DFT results

We ran r2SCAN+rVV10 on CrOBr [No. 59] (remark: the magnetic order is undecided) and found that its maximum local moment m_max is 2.44 Bohr magnetons, its saturation magnetization is 0.67 T and its energy of the lowest non-ferromagnetic order relative to the ferromagnetic state is 0.0 meV per magnetic atom.

In the lab, LiCrO2 (R-3m) shows an ordered moment of 2.68 μB (for Cr, neutron diffraction). We ran r2SCAN+U on O3-LiCrO2 and found that its maximum local moment m_max is 2.41 Bohr magnetons, its saturation magnetization is 0.00 T and its energy of the lowest non-ferromagnetic order relative to the ferromagnetic state is -45 meV per magnetic atom.

We ran r2SCANh on Sr8Mn8O21 [No. 10] and found that its maximum local moment m_max is 3.13 Bohr magnetons, its saturation magnetization is 0.00 T and its energy of the lowest non-ferromagnetic order relative to the ferromagnetic state is -61 meV per magnetic atom.

We ran r²SCAN on LuTi2Si [No. 63] and found that its maximum local moment m_max is 0.06 Bohr magnetons, its saturation magnetization is 0.03 T, its magnitude of the spin polarisation P at the Fermi energy is 31 % and its energy of the lowest non-ferromagnetic order relative to the ferromagnetic state is 2 meV per magnetic atom.

When U2W3Si4 [No. 14] is calculated with r²SCAN, the maximum local moment m_max is 1.92 Bohr magnetons, the saturation magnetization is 0.34 T, the magnitude of the spin polarisation P at the Fermi energy is 28 % and the energy of the lowest non-ferromagnetic order relative to the ferromagnetic state is 8 meV per magnetic atom.

When WPd2Pt2 [No. 166] is calculated with r²SCAN (remark: the magnetic order is undecided), the maximum local moment m_max is 0.38 Bohr magnetons, the saturation magnetization is 0.08 T, the magnitude of the spin polarisation P at the Fermi energy is 26 % and the energy of the lowest non-ferromagnetic order relative to the ferromagnetic state is 0.0 meV per magnetic atom.

We ran r²SCAN on V3AsN [Cmcm] and found that its maximum local moment m_max is 0.93 Bohr magnetons, its saturation magnetization is 0.00 T, its magnitude of the spin polarisation P at the Fermi energy is 0.0 % and its energy of the lowest non-ferromagnetic order relative to the ferromagnetic state is -15 meV per magnetic atom.

We ran r²SCAN on LaCoGe [No. 62] and found that its maximum local moment m_max is 1.46 Bohr magnetons, its saturation magnetization is 0.00 T, its magnitude of the spin polarisation P at the Fermi energy is 0.0 % and its energy of the lowest non-ferromagnetic order relative to the ferromagnetic state is -89 meV per magnetic atom.

When GdCu2Sn2 [No. 129] is calculated with r²SCAN, the maximum local moment m_max is 7.15 Bohr magnetons, the saturation magnetization is 0.00 T, the magnitude of the spin polarisation P at the Fermi energy is 0.0 % and the energy of the lowest non-ferromagnetic order relative to the ferromagnetic state is -12 meV per magnetic atom.

When hexagonal NiSe [No. 194] is calculated with r²SCAN, the maximum local moment m_max is 1.13 Bohr magnetons, the saturation magnetization is 0.00 T and the energy of the lowest non-ferromagnetic order relative to the ferromagnetic state is -179 meV per magnetic atom.

We ran r²SCAN on VRh [No. 65] (remark: the magnetic order is undecided) and found that its maximum local moment m_max is 0.52 Bohr magnetons, its saturation magnetization is 0.00 T, its magnitude of the spin polarisation P at the Fermi energy is 0.0 % and its energy of the lowest non-ferromagnetic order relative to the ferromagnetic state is -4 meV per magnetic atom.

When U2Co6Al19 [No. 12] is calculated with r²SCAN (remark: the magnetic order is undecided), the maximum local moment m_max is 2.36 Bohr magnetons, the saturation magnetization is 0.16 T and the magnitude of the spin polarisation P at the Fermi energy is 20 %.

When TbMgNi4 [No. 216] is calculated with r²SCAN (remark: 4f moments left out), the maximum local moment m_max is 0.20 Bohr magnetons, the saturation magnetization is 0.09 T, the magnitude of the spin polarisation P at the Fermi energy is 40 % and the energy of the lowest non-ferromagnetic order relative to the ferromagnetic state is 5 meV per magnetic atom.

We ran HSE on Eu2BeSiF2 [No. 160] and found that its maximum local moment m_max is 6.77 Bohr magnetons, its saturation magnetization is 1.46 T and its energy of the lowest non-ferromagnetic order relative to the ferromagnetic state is 0.0 meV per magnetic atom.

We ran r2SCAN+rVV10 on GdHBr [No. 166] and found that its maximum local moment m_max is 6.90 Bohr magnetons, its saturation magnetization is 0.00 T, its magnitude of the spin polarisation P at the Fermi energy is 0.0 % and its energy of the lowest non-ferromagnetic order relative to the ferromagnetic state is -30 meV per magnetic atom.

We ran BEEF-vdW on TiFeSi [No. 46] (remark: the magnetic order is undecided) and found that its maximum local moment m_max is 1.18 Bohr magnetons, its saturation magnetization is 0.04 T, its magnitude of the spin polarisation P at the Fermi energy is 15 % and its energy of the lowest non-ferromagnetic order relative to the ferromagnetic state is 2 meV per magnetic atom.

When Gd3Y2Pt2Sb [I-42m] is calculated with GGA-PBE, the maximum local moment m_max is 7.01 Bohr magnetons, the saturation magnetization is 1.21 T, the magnitude of the spin polarisation P at the Fermi energy is 13 % and the energy of the lowest non-ferromagnetic order relative to the ferromagnetic state is 0.0 meV per magnetic atom.

When Mg3Ti2O5 [No. 139] is calculated with r²SCAN (remark: the magnetic order is undecided), the maximum local moment m_max is 0.15 Bohr magnetons, the saturation magnetization is 0.05 T, the magnitude of the spin polarisation P at the Fermi energy is 17 % and the energy of the lowest non-ferromagnetic order relative to the ferromagnetic state is 0.0 meV per magnetic atom.

When FeCo2Ni3P3 [No. 38] is calculated with r²SCAN, the maximum local moment m_max is 1.53 Bohr magnetons, the saturation magnetization is 0.16 T, the magnitude of the spin polarisation P at the Fermi energy is 57 % and the energy of the lowest non-ferromagnetic order relative to the ferromagnetic state is 20 meV per magnetic atom.

When KGdO2 [No. 166] is calculated with r²SCAN, the maximum local moment m_max is 6.86 Bohr magnetons, the saturation magnetization is 0.00 T and the energy of the lowest non-ferromagnetic order relative to the ferromagnetic state is -4 meV per magnetic atom.

When Ba2MnIrSi2 [P-4m2] is calculated with r²SCAN (remark: the magnetic order is undecided), the maximum local moment m_max is 3.05 Bohr magnetons, the saturation magnetization is 0.19 T, the magnitude of the spin polarisation P at the Fermi energy is 18 % and the energy of the lowest non-ferromagnetic order relative to the ferromagnetic state is 1 meV per magnetic atom.

We ran r²SCAN on Tb2W2Si2C [No. 139] (remark: 4f moments left out) and found that its maximum local moment m_max is 0.05 Bohr magnetons, its saturation magnetization is 0.04 T and its magnitude of the spin polarisation P at the Fermi energy is 11 %.

We ran r²SCAN on HoNiTe2 [No. 164] (remark: 4f moments left out; the magnetic order is undecided) and found that its maximum local moment m_max is 0.46 Bohr magnetons, its saturation magnetization is 0.06 T, its magnitude of the spin polarisation P at the Fermi energy is 12 % and its energy of the lowest non-ferromagnetic order relative to the ferromagnetic state is 1 meV per magnetic atom.

We ran r²SCAN on ScNi2SiC [Cmcm] and found that its maximum local moment m_max is 0.09 Bohr magnetons, its saturation magnetization is 0.06 T, its magnitude of the spin polarisation P at the Fermi energy is 1 % and its energy of the lowest non-ferromagnetic order relative to the ferromagnetic state is 1 meV per magnetic atom.

We ran r²SCAN on Gd2Ni2AlC [Immm] and found that its maximum local moment m_max is 7.10 Bohr magnetons, its saturation magnetization is 1.73 T, its magnitude of the spin polarisation P at the Fermi energy is 36 % and its energy of the lowest non-ferromagnetic order relative to the ferromagnetic state is 32 meV per magnetic atom.

We ran r2SCAN+rVV10 on TiPd [P4/mmm] and found that its maximum local moment m_max is 0.64 Bohr magnetons, its saturation magnetization is 0.00 T, its magnitude of the spin polarisation P at the Fermi energy is 0.0 % and its energy of the lowest non-ferromagnetic order relative to the ferromagnetic state is -8 meV per magnetic atom.

We ran r²SCAN on ErCr4Al8 [I4/mmm] (remark: 4f moments left out) and found that its maximum local moment m_max is 2.86 Bohr magnetons, its saturation magnetization is 0.00 T, its magnitude of the spin polarisation P at the Fermi energy is 0.0 % and its energy of the lowest non-ferromagnetic order relative to the ferromagnetic state is -405 meV per magnetic atom.

As measured, GdNi2B2C (I4/mmm) has a saturation moment per atom of 1.2 μB (single crystal, in a saturating field, 1.5 K, extraction magnetometry). When GdNi2B2C [No. 139] is calculated with r²SCAN (remark: the magnetic order is undecided), the maximum local moment m_max is 6.93 Bohr magnetons, the saturation magnetization is 1.30 T, the magnitude of the spin polarisation P at the Fermi energy is 6 % and the energy of the lowest non-ferromagnetic order relative to the ferromagnetic state is 0.0 meV per magnetic atom.

When Ba2AgGe [Amm2] is calculated with r²SCAN (remark: the magnetic order is undecided), the maximum local moment m_max is 0.07 Bohr magnetons, the saturation magnetization is 0.05 T and the magnitude of the spin polarisation P at the Fermi energy is 11 %.

When LaLuAs [No. 139] is calculated with r2SCAN+rVV10 (remark: the magnetic order is undecided), the maximum local moment m_max is 0.20 Bohr magnetons, the saturation magnetization is 0.00 T, the magnitude of the spin polarisation P at the Fermi energy is 0.0 % and the energy of the lowest non-ferromagnetic order relative to the ferromagnetic state is -2.6 meV per magnetic atom.

When LaCoSi2 [No. 63] is calculated with r²SCAN (remark: the magnetic order is undecided), the maximum local moment m_max is 0.51 Bohr magnetons, the saturation magnetization is 0.00 T, the magnitude of the spin polarisation P at the Fermi energy is 0.0 % and the energy of the lowest non-ferromagnetic order relative to the ferromagnetic state is -2 meV per magnetic atom.

We ran r²SCAN on NpBi2 [No. 65] and found that its maximum local moment m_max is 3.99 Bohr magnetons, its saturation magnetization is 0.00 T, its magnitude of the spin polarisation P at the Fermi energy is 0.0 % and its energy of the lowest non-ferromagnetic order relative to the ferromagnetic state is -15 meV per magnetic atom.